Simulation summary

DFT-PBEsol run on L12 PdNi3 (Pm-3m) finished: mean distance to the nearest neighbour = 2.536 Å, lattice constant a = 3.586 Å, mean distance from the Ni site to its 12 nearest neighbours = 2.536 Å
DFT-PBEsol run on SiC (P63/mmc) finished: volume = 8 Å³/atom; vs expt.: SiC (24-layer polytype, R3m): volume 10.37 Å³/atom (diffraction)
DFT-PBE run on Zr4MnP (P4/mcc) finished: net magnetic moment = 0.0 μB/atom
Vashishta (force field) run on SiO2 (P1), (001) plane strained biaxially by +1%, remaining dimensions unchanged finished: energy relative to the unstrained cell = 0.624 meV/atom, mean in-plane stress, positive in tension = 0.584 GPa
DFT-PBE run on Li3LaPSb (P3m1), in the Li3LaPAs lattice (remark: doubtful: the gap is so narrow that the bands may be crossed or inverted) finished: calculated band gap = 0.1 eV
DFT (LDA) run on CrNiAs2Se6 (C2), pressure: 8 GPa finished: density of states within about 0.2 eV of the Fermi level = 0.319 states/eV per atom, spin polarisation near the Fermi level = -9.16 %, largest spin moment on one atom = 1.987 μB
WC run on BSb, two-dimensional (2D) nanosheet finished: calculated band gap = 0.3 eV
rev-vdW-DF2 run on ReSSe (R3m) finished: volume = 19 Å³/atom
DFT-PBE run on rock-salt LaSe finished: density of states within about 0.2 eV of the Fermi level = 0.638 states/eV per atom, mean Fermi velocity = 6.463 10⁵ m/s
DFT (r2SCAN) run on InI, two-dimensional (2D) nanosheet finished: electron affinity = 2.5 eV
PET-OMAD-S (machine-learned potential) run on Pb2ZrSnO6 (Pmm2), -1% biaxial strain in the (001) plane finished: energy relative to the unstrained cell = 2.076 meV/atom, mean in-plane stress, positive in tension = -2.352 GPa
DFT-PBE run on SnSi4C3Ge2 (I-4m2) finished: density of states within about 0.2 eV of the Fermi level = 0.141 states/eV per atom
DFT-PBE run on Ta2Nb2CN3 (P3m1) finished: formation energy = -1.0 eV/atom
DFT (LDA) run on ZrSnS4 (P2/m), pressure: 1 GPa (remark: without LO-TO splitting) finished: highest zone-center phonon frequency = 339 cm-1
DFT-PBEsol run on Ag2CuSn (I-4m2) finished: density = 9.828 g/cm³, mean distance to the nearest neighbour = 2.859 Å, lattice constant a = 4.117 Å, lattice constant c = 7.936 Å, mean distance from the Sn site to its 12 nearest neighbours = 2.876 Å
PET-OMat-S (machine-learned potential) run on Fe4Co3Pt (P4/mmm), under biaxial strain of +1% in the (100) plane finished: volume = 12 Å³/atom
rSCAN run on Ba2SnTiO6 (P4/mmm) finished: calculated band gap = 2.1 eV
DFT (LDA) run on NaYAsBr (R3m), -1% biaxial strain in the (0001) plane finished: lowest optical phonon at the zone centre (negative if imaginary) = 76.84 cm⁻¹, mean electronic relative permittivity = 6.897
DFT-PBE run on TiCoCuAl (P4mm) finished: formation energy = -0.4 eV/atom
DFT (r2SCAN) run on Na2AgI3 (P-3m1), under biaxial strain of +1.6% in the (0001) plane finished: calculated band gap = 3.1 eV
DFT (r2SCAN) run on TiVO4 (Pnc2), -3% uniaxial strain along [001] (remark: doubtful: the run may have ended in a false, metastable or unconverged electronic or spin state) finished: volume = 10 Å³/atom
DFT-PBE run on InTe (Fm-3m), pressure: 1 GPa (remark: without LO-TO splitting) finished: highest zone-center phonon frequency = 85 cm-1
MACE-MPA-0 (machine-learned potential) run on tetragonal rutile SnO2, +2% [100] uniaxial strain finished: volume = 13 Å³/atom; vs expt.: unstrained SnO2 (P42/mnm): volume 11.92 Å³/atom (diffraction)
DFT-PBE run on ordered NaLiS0.5Se0.5 (R3m) finished: formation energy = -1.1 eV/atom
HSEsol run on CuNiRh2F12 (P-1) finished: net magnetic moment = 0.3 μB/atom
DFT-PBE run on Ta2WCo9 (P-3m1) finished: density of states within about 0.4 eV of the Fermi level = 0.982 states/eV per atom
PBE0@PBE run on Ba2LaTaS6 (Fm-3m), pressure: 4 GPa finished: calculated smallest direct gap = 2.159 eV
DFT-PBE run on Na2H2NCl (Pm) finished: volume = 14 Å³/atom
DFT (r2SCAN) run on ordered Zr0.5Ti1.5NbN3 (P4/mmm), +1.5% [100] uniaxial strain finished: volume = 10 Å³/atom
MACE-MPA-0+D3(BJ) (machine-learned potential) run on Ce2BaSnO6 (R3) finished: volume = 17 Å³/atom
DFT-PBEsol run on NaLaTe2 (R-3m) finished: hole mass (harmonic mean over directions) = 0.789 m_e, shear modulus (Hill average) = 16.12 GPa, Young's modulus (Hill average) = 40.79 GPa, elastic constant C11 = 59.50 GPa, elastic constant C12 = 18.27 GPa
DFT-PBE run on NbC (P-6m2) finished: lowest optical phonon at the zone centre (negative if imaginary) = 480.8 cm⁻¹